First-principles data

According to PET-OMat-S (machine-learned potential), Fe4Mn in I4/mmm has a second-order elastic constant C44 of 112.3 GPa, a ν (Hill average) of 0.288, a polycrystalline longitudinal sound velocity of 5.775 km s⁻¹, a speed of sound (shear waves, polycrystal) of 3.151 km s⁻¹ and a Debye temperature (elastic) of 467.0 K.
At the PET-OMAD-S (machine-learned potential) level, C40 TiSi2 shows a cell volume per atom of 13.8 A^3/atom. In the lab, TiSi2 (Fddd) shows a volume of 14.14 Å³/atom (diffraction).
According to HSEsol, FeMnSSe in R3m (+2.4% (10-10) biaxial strain) has a maximum atom-resolved spin moment of 4.149 μB.
At the r2SCAN level, AgLiNb2O6 in R3 (lattice fixed to that of NaLiNb2O6) shows a calculated band gap of 2.48 eV.